First-principles data

formula	symmetry	case	method	remark	result	lab value
SnZrBa2O6	P4/mmm	neutral interstitial Sn, 30-atom supercell	HSE06 hybrid DFT	-	calculated largest gap near E_F 3.247 eV; calculated highest occupied to lowest unoccupied eigenvalue gap 3.247 eV	undoped BaZr0.5Sn0.5O3 (alloy, Pm-3m): band gap = 4.2 eV (UV-vis diffuse reflectance at room temperature)
Hg2Cd2MgTe5	F222	substitutional Bi impurity at the Te site (next to 4 Hg), 1/15 substitution	HSE06 hybrid DFT	-	calculated largest gap near E_F 0.575 eV; calculated highest occupied to lowest unoccupied eigenvalue gap 0.000 eV	-
Al2In2As3Sb	P3m1	substitutional Ge impurity at the Sb site, 1/4 substitution	HSE06 hybrid DFT	-	calculated largest gap near E_F 0.696 eV; calculated highest occupied to lowest unoccupied eigenvalue gap 0.000 eV	-
Sn2Hg2Cu4Te7I	P1	intermediate defect pair	HSE06 hybrid DFT	-	calculated largest gap near E_F 0.387 eV; calculated highest occupied to lowest unoccupied eigenvalue gap 0.387 eV	-
ScSbSeTe2	-	substitutional As impurity at the Se site in a sheet, 1/4 substitution	N12	-	calculated largest gap near E_F 0.645 eV; calculated highest occupied to lowest unoccupied eigenvalue gap 0.000 eV	-
Cu2HgSiS4	Pmn21	Ru substituting for Si, 1 in 4	DD-r2SCANH	-	calculated largest gap near E_F 1.308 eV; calculated highest occupied to lowest unoccupied eigenvalue gap 1.308 eV	-
germanium(IV) sulfide	Fdd2	-	DD-r2SCANH	-	calculated largest gap near E_F 4.490 eV; calculated highest occupied to lowest unoccupied eigenvalue gap 4.490 eV	GeS2 (phase not stated): band gap = 3.4 eV
wurtzite gallium(III) arsenide	-	-	DFT (PBEsol)	-	calculated largest gap near E_F 0.436 eV; calculated highest occupied to lowest unoccupied eigenvalue gap 0.436 eV	GaAs (cubic, F-43m): band gap = 1.42 eV (direct)
ZnSb2	P43212	-	HSE12	-	calculated largest gap near E_F 1.554 eV; calculated highest occupied to lowest unoccupied eigenvalue gap 1.554 eV	-
Zn8S7Se	P-4m2	substitutional Hg impurity at the Zn site (site 3 of 4), Hg doping level: 6.25%	r2SCAN meta-GGA	-	calculated largest gap near E_F 2.109 eV; calculated highest occupied to lowest unoccupied eigenvalue gap 2.109 eV	-
VMoTe4	P-3m1	-	HSE06 hybrid DFT	-	calculated largest gap near E_F 0.453 eV; calculated highest occupied to lowest unoccupied eigenvalue gap 0.453 eV; largest local spin magnetic moment μ_spin 1.490 μ_B	-
paraguanajuatite (bismuth(III) selenide)	-	substitutional Sc impurity at the Bi site, 1/14 substitution	evGW0@r2SCAN	-	calculated largest gap near E_F 1.036 eV; calculated highest occupied to lowest unoccupied eigenvalue gap 1.036 eV	undoped Bi2Se3 (tetradymite, R-3m): band gap = 0.27 eV (298 K)
GaAlB2As4	Amm2	-	DFT (PBEsol)	-	calculated largest gap near E_F 0.571 eV; calculated highest occupied to lowest unoccupied eigenvalue gap 0.571 eV	-
Sn3Ge3Se4Te2	Cm	As substituting for Te (next to 4 Ge and 2 Sn), 12.5% As	HSE06 hybrid DFT	-	calculated largest gap near E_F 0.444 eV; calculated highest occupied to lowest unoccupied eigenvalue gap 0.000 eV	-
Ba3SrNb2O9	P-3m1	-	evGW@r2SCAN	-	calculated largest gap near E_F 5.272 eV; calculated highest occupied to lowest unoccupied eigenvalue gap 5.272 eV	-
Ba3Ta2O8	R-3m	Ti substituting for Ta, 1 in 4	HSE12	-	calculated largest gap near E_F 5.042 eV; calculated highest occupied to lowest unoccupied eigenvalue gap 0.536 eV; net μ_spin per cell 1 μ_B; largest local spin magnetic moment μ_spin 0.307 μ_B	-
AlKC2O6	R-3	substitutional N impurity at the O site, N doping level: 16.7%	HSE03	-	calculated largest gap near E_F 3.121 eV; calculated highest occupied to lowest unoccupied eigenvalue gap 3.121 eV; net μ_spin per cell 1 μ_B; largest local spin magnetic moment μ_spin 0.463 μ_B	-
Zn2MgTe3	Cmc21	neutral antisite Zn on the Mg sublattice, 24-atom supercell	HSE06 hybrid DFT	-	calculated largest gap near E_F 2.246 eV; calculated highest occupied to lowest unoccupied eigenvalue gap 2.246 eV	-
orthorhombic perovskite strontium stannate	Pnma	substitutional Ca impurity at the Sr site, 1/8 substitution	DD-RSH-CAM+SOC	-	calculated largest gap near E_F 5.026 eV; calculated highest occupied to lowest unoccupied eigenvalue gap 5.026 eV	undoped SrSnO3 (Pnma): band gap = 4.1 eV
FeScLa2O6	P-1	neutral La vacancy, 30-atom supercell	HSE06 hybrid DFT	not the ground state; doubtful	calculated largest gap near E_F 1.425 eV	-
K2SiAs2	Ibam	neutral Ne in an interstitial position, 30-atom supercell	r2SCAN meta-GGA	-	calculated largest gap near E_F 1.363 eV; calculated highest occupied to lowest unoccupied eigenvalue gap 1.363 eV	-
RhSrO6I	P312	neutral interstitial Rh, 27-atom supercell	HSE06 hybrid DFT	-	calculated largest gap near E_F 2.077 eV; calculated highest occupied to lowest unoccupied eigenvalue gap 0.000 eV; net μ_spin per cell 1 μ_B; largest local spin magnetic moment μ_spin 0.110 μ_B	-
Zn2Hg2S3Se	Pm	neutral S vacancy (site 3 of 3), 32-atom supercell	evGW0@PBEsol	-	calculated largest gap near E_F 1.966 eV; calculated highest occupied to lowest unoccupied eigenvalue gap 1.966 eV	-
Al3GaIn4P8	Cm	substitutional Ge impurity at the Al site (site 2 of 2), 1/6 substitution	HSE06 hybrid DFT	-	calculated largest gap near E_F 1.464 eV; calculated highest occupied to lowest unoccupied eigenvalue gap 0.000 eV	-